First-principles data

crystal; symmetry; case; theory; remark; result; lab value
VWS2Se2; #156; at the lattice parameters of TaWS2Se2; DFT (LDA); -; net spin moment 0.08 μB/atom; -
Ba2TiNbO6; P4/mmm; +1% uniaxial strain along [100]; vdW-DF-cx; -; volume 13.3 Å3/atom; -
ordered Si0.5Ge0.5; #44; -; SevenNet-l3i5 (machine-learned potential); -; "G_VRH 38.64 GPa; E_VRH 99.49 GPa; Poisson's ratio (Hill) 0.287; empirically predicted hardness HV 5.834 GPa; longitudinal sound velocity vl (polycrystalline) 5.830 km/s; vt (polycrystal) 3.184 km/s"; -
In2GaNAs2; P3m1; -; PBE+D3(BJ); -; mean density of states in a window of roughly ±0.2 eV centred on EF 0.112 states/eV per atom; -
AuCu3-type LaBi3; -; -; DFT-PBE; doubtful; avg. Fermi velocity vF 7.847 10⁵ m/s; -
BaCaCd2O4 (barium calcium cadmium oxide); #123; -; DFT-PBE; -; volume 16.7 Å3/atom; -
hcp copper; -; biaxial ε∥ = -0.8%, (0001) plane; SevenNet-0 (machine-learned potential); -; "strain-induced change in total energy 1.020 meV/atom; average in-plane stress (σxx + σyy)/2 (tensile > 0) -1.754 GPa"; -
ZrAl3-type Pd3In; I4/mmm; -; DFT-PBE; doubtful; mean density of states in a window of roughly ±0.2 eV centred on EF 0.344 states/eV per atom; -
anatase (titanium dioxide); -; -; DFT-r2SCAN; -; me* 0.63 m_e; electron mass 1 m_e (anatase, approximate)
cubic Sr2CaWO6; -; at p = 4 GPa; DFT-PBEsol; -; volume 13.5 Å3/atom; Sr2CaWO6 (P21/c) at ambient pressure: volume 13.84 Å³/atom (293 K, diffraction)
ordered Sn0.375Ge0.0625Si0.5625; #160; -; RPBE; -; volume 27.0 Å3/atom; -
Cd3ZnS2Se2; #6; -; DFT-r2SCAN; -; me* 0.13 m_e; -
YSc6InN8 (yttrium scandium indium nitride); #65; biaxial ε∥ = +1.5%, (001) plane; DFT-PBE; -; me* 0.27 m_e; -
AlCl3; -; sheet, +1% biaxial strain in its plane; DFT-PBEsol; -; ionization potential (IP) 7.83 eV; -
lutetium tantalate; #115; at p = 4.5 GPa; HSE06@PBE; -; calculated energy gap 4.51 eV; -
TiGeSi; #22; -; DFT-PBEsol; -; volume 14.6 Å3/atom; -